Calculated properties

According to optB88-vdW, CdPbTe2 (#123) has a C13 of 14.25 GPa, a C33 of 107.6 GPa, a C44 of 12.23 GPa, a Poisson's ratio (Hill) of 0.294, a polycrystalline longitudinal sound velocity of 3.142 km s⁻¹ and an isotropic aggregate VS of 1.696 km s⁻¹.
At the DFT-PBEsol level, RuNiSi (#129) (on the lattice of PtNiSi) shows a C13 of 156.3 GPa, a C33 of 348.2 GPa, a C44 of 78.42 GPa, a largest single-site spin moment (m_max) of 0.622 μB and a Poisson's ratio (Hill) of 0.398.
At the DFT-PBEsol level, MgPtPd2 (P4/mmm) shows a C13 of 151.8 GPa, a C33 of 221.0 GPa, a C44 of 91.45 GPa, a Poisson's ratio (Hill) of 0.341, a polycrystalline longitudinal sound velocity of 4.570 km s⁻¹ and an isotropic aggregate VS of 2.242 km s⁻¹.
At the DFT-PBEsol level, CaCrBr6 (#148) shows a C13 of 19.38 GPa, a C33 of 43.47 GPa, a C44 of 15.10 GPa, a Poisson's ratio (Hill) of 0.307, a polycrystalline longitudinal sound velocity of 3.087 km s⁻¹ and an isotropic aggregate VS of 1.629 km s⁻¹.
According to DFT-r2SCAN, LiAgAlInS4 (#82) has a C13 of 45.61 GPa, a C33 of 67.60 GPa, a C44 of 28.24 GPa, a Poisson's ratio (Hill) of 0.332, a polycrystalline longitudinal sound velocity of 4.664 km s⁻¹ and an isotropic aggregate VS of 2.340 km s⁻¹.
According to DFT-r2SCAN, MoAu5 (#189) has a C13 of 117.2 GPa, a C33 of 243.4 GPa, a C44 of 29.83 GPa, a largest single-site spin moment (m_max) of 1.078 μB, a Poisson's ratio (Hill) of 0.380 and a polycrystalline longitudinal sound velocity of 3.592 km s⁻¹.
At the DFT-r2SCAN level, TiRu2Ni (#123) shows a C13 of 218.2 GPa, a C33 of 299.5 GPa, a C44 of 158.7 GPa, a Poisson's ratio (Hill) of 0.314, a polycrystalline longitudinal sound velocity of 6.337 km s⁻¹ and an isotropic aggregate VS of 3.299 km s⁻¹.
At the DFT-PBEsol level, Ba2BiCl (#166) shows a C13 of 16.94 GPa, a C33 of 19.23 GPa, a C44 of 18.27 GPa, a Poisson's ratio (Hill) of 0.259, a polycrystalline longitudinal sound velocity of 2.599 km s⁻¹ and an isotropic aggregate VS of 1.482 km s⁻¹.
According to DFT-PBEsol, BaPbCl4 (#123) has a C13 of 25.29 GPa, a C33 of 66.21 GPa, a C44 of 8.05 GPa, a Poisson's ratio (Hill) of 0.356, a polycrystalline longitudinal sound velocity of 3.470 km s⁻¹ and an isotropic aggregate VS of 1.642 km s⁻¹.
At the DFT-r2SCAN level, USbTe (#129) shows a C13 of 31.97 GPa, a C33 of 108.0 GPa, a C44 of 37.24 GPa, a largest single-site spin moment (m_max) of 2.642 μB and a Poisson's ratio (Hill) of 0.233. In the lab, it shows an ordered moment of 1.93 μB (tetragonal P4/nmm, single crystal, for U, magnetization).
According to DFT (LDA), HgSbAs (P3m1) has a C13 of 67.72 GPa, a C33 of 101.9 GPa, a C44 of 36.59 GPa, a Poisson's ratio (Hill) of 0.344, a polycrystalline longitudinal sound velocity of 3.448 km s⁻¹ and an isotropic aggregate VS of 1.679 km s⁻¹.
According to DFT-r2SCAN, Ru2NiAl (#123) has a C13 of 198.9 GPa, a C33 of 346.9 GPa, a C44 of 176.3 GPa, a Poisson's ratio (Hill) of 0.281, a polycrystalline longitudinal sound velocity of 6.648 km s⁻¹ and an isotropic aggregate VS of 3.667 km s⁻¹.